{"formula": "SnSi₂Ge₃", "sg": "Cm, No. 8", "case": "biaxial ε∥ = +1%, (001) plane", "xc": "r2SCAN", "calculated Eg [eV]": 0.34}
{"formula": "BiSbSeTe₂", "sg": "C2/m, No. 12", "xc": "HSE12s", "calculated Eg [eV]": 0.50}
{"formula": "AgZnCl₃", "sg": "Cmc2₁, No. 36", "xc": "RS-DDH", "calculated Eg [eV]": 5.00}
{"formula": "LiNbTeO6", "sg": "R3", "xc": "HSE06", "calculated Eg [eV]": 3.94}
{"formula": "Re₂CoGa", "sg": "F-43m, No. 216", "case": "lattice parameters set to Mn₂CoGa values", "xc": "OFR2", "calculated Eg [eV]": 0.00}
{"formula": "Ca₂AgO₆I", "sg": "R3, No. 146", "case": "+3% axial strain in the [1-100] direction", "xc": "DD-r²SCANH", "calculated Eg [eV]": 3.98}
{"formula": "GaAlAsSb", "sg": "Pmm2", "case": "-1.6% biaxial strain in the (001) plane", "xc": "HSE06", "calculated Eg [eV]": 0.81}
{"formula": "AgRu₇", "sg": "P4/mmm, No. 123", "xc": "HSE12", "calculated Eg [eV]": 0.00}
{"formula": "CaPtGaAl₂", "sg": "I4mm, No. 107", "xc": "WC", "calculated Eg [eV]": 0.00}
{"formula": "PoTe₃Se₈", "sg": "P2/m, No. 10", "xc": "vdW-DF2", "calculated Eg [eV]": 0.00}
{"formula": "Ag₃PS₄", "sg": "I-42m, No. 121", "xc": "DD-r²SCANH", "calculated Eg [eV]": 2.41, "measured": "Ag3PS4 (Pmn21): band gap = 2.43 eV (powder, diffuse reflectance)"}
{"formula": "Ca₂Zn₃Se₄Te", "sg": "Imm2, No. 44", "xc": "TASK", "calculated Eg [eV]": 2.57}
{"formula": "NaH₂N", "sg": "P2₁/m, No. 11", "xc": "GW (G0W0 from HSE06)", "calculated Eg [eV]": 5.21}
{"formula": "GaBNP", "sg": "P3m1", "case": "at 2 GPa", "xc": "r2SCAN", "calculated Eg [eV]": 0.80}
{"formula": "Ba2MgIn3", "sg": "Cm", "case": "at 1.5 GPa", "xc": "HSE12s+SOC", "calculated Eg [eV]": 0.00}
{"formula": "CsHS", "sg": "R3m", "xc": "r2SCAN", "calculated Eg [eV]": 3.65}